| compound | space group | case | method | result | experimental value |
|---|---|---|---|---|---|
| YAl$_3$O$_6$ | Cm, monoclinic | on the lattice of ScAl3O6 | DFT-PBE | mean electron effective mass 0.48 m_e | - |
| calcite-type GaBO3 | R-3c | +3% biaxial strain in the (10-10) plane, other dimensions held | mBJ | calculated smallest direct gap 5.663 eV | - |
| rock-salt ZnTe | Fm-3m | - | DFT-PBE | bulk modulus 56 GPa | ZnTe (F-43m): bulk modulus 51 GPa |
| YInN$_2$ | R-3m, rhombohedral | on the lattice of ScInN2 | SCAN | calculated band gap 2.53 eV | - |